DFT results

Q: What does r2SCAN give for rock-salt germanium(II) telluride?
A: The cell volume per atom is 26.7 Å3/atom.
In the lab, it shows a volume of 27.16 Å³/atom (diffraction).

Task: estimate the PBEsol result for AuCu2Sn (Amm2, No. 38).
Answer: enthalpy of formation -0.02 eV atom⁻¹

Q: What does PBEsol give for Mg2HgZn2Se5 (R3m, No. 160) (+2% uniaxial strain along [11-20])?
A: The total energy per atom referenced to zero strain is 1.576 meV per atom and the uniaxial normal stress (compression negative) is 1.002 GPa.

Q: What does PBEsol give for InSn (P4/mmm, No. 123)?
A: The cell volume per atom is 26.1 Å3/atom.

Task: estimate the r²SCAN+SOC result for Mg2ScAg (F-43m, No. 216).
Answer: enthalpy of formation -0.15 eV atom⁻¹

Task: estimate the r²SCAN+D3(BJ) result for niobium oxydiiodide (C2/m, No. 12).
Answer: ω_max(Γ) of the simulation cell 264.1 cm⁻¹

Task: estimate the PBEsol result for ZnCd3O8 (R-3, No. 148).
Answer: cell volume per atom 11.6 Å3/atom

Q: What does TM give for ZrNi2In (Fm-3m, No. 225) (on the lattice of TiNi2In)?
A: The net magnetization is 0.00 μ_B/atom.

Task: estimate the r2SCAN result for RbSnScF6 (P1, No. 1) (remark: doubtful).
Answer: enthalpy of formation -3.35 eV atom⁻¹

Q: What does PBEsol give for Cd4SSeTe2 (R3m, No. 160) (+1% biaxial strain in the (0001) plane)?
A: The cell volume per atom is 30.5 Å3/atom.

Task: estimate the MACE-MPA-0 (machine-learned potential) result for Ni4CuAgAl6 (C2/m, No. 12) (on the lattice of Ti4CuAgAl6).
Answer: frequency of the lowest Γ-point optical mode (negative values denote imaginary frequencies) -59.16 cm⁻¹

Q: What does r2SCAN give for BaSr3Pd (I4mm)?
A: The enthalpy of formation is -0.30 eV atom⁻¹.

Q: What does SevenNet-l3i5 (machine-learned potential) give for PNSe (P32)?
A: The frequency of the lowest Γ-point optical mode (negative values denote imaginary frequencies) is 45.21 cm⁻¹.

Task: estimate the PET-OMat-S (machine-learned potential) result for Zr6AuSn (Pm-3, No. 200).
Answer: polycrystalline longitudinal elastic wave velocity vl 4.756 km/s, polycrystalline transverse sound velocity 2.687 km/s and elastic Debye temperature θD 319.4 K

Q: What does WC give for B2 ScCu (Pm-3m)?
A: The DOS near EF (about ±0.4 eV) is 0.824 states/eV per atom.

Task: estimate the PBEsol result for LaZn2Ga3 (P6/mmm, No. 191).
Answer: cell volume per atom 18.5 Å3/atom